Calculated properties

r2SCAN predicts that Na2Ga2O(BO3)2 in P-31c has a V/N of 12 Å³/atom.
r2SCAN gives Sc15Ga5Sn4 in Cmcm a V/N of 22 Å³/atom.
r2SCAN gives RuRh2Si4 in I4122 a V/N of 14 Å³/atom.
When CaSi2O5 (C2/c) is measured, the volume is 10.00 Å³/atom (diffraction). r²SCAN+rVV10 gives CaSi2O5 in Pnma a V/N of 13 Å³/atom.
r2SCAN gives CaNd2Os3Si9 in I4mm a V/N of 18 Å³/atom.
r²SCANh gives Ag7AuP8N16 in P-4 a V/N of 11 Å³/atom.
r²SCAN+rVV10 gives Na2Ca2Th3N6 in R-3m a V/N of 16 Å³/atom.
r2SCAN gives Li3Cu2Al5S10 in P21 a V/N of 19 Å³/atom.
r2SCAN predicts that Sr2ThIr8PbGe6Si2 in P4mm has a V/N of 18 Å³/atom.
r²SCAN+U predicts that Ca2FeAlO5 in Ima2 has a V/N of 12 Å³/atom.
r²SCAN+rVV10 gives ZnP6ON10 in C2/m a V/N of 10 Å³/atom.
HSE06 gives Cd2TeSe in P-4m2 a V/N of 32 Å³/atom.
r2SCAN gives CsLaTaNbO7 in Cm a V/N of 16 Å³/atom.
PBE0 gives Ba7Ca8Ni(O2)16 in P1 a V/N of 15 Å³/atom.
r2SCAN predicts that SrPbSiO5 in C2/c has a V/N of 14 Å³/atom.
r2SCAN predicts that Hf2Zr2Hg2C3 in P-3m1 has a V/N of 16 Å³/atom.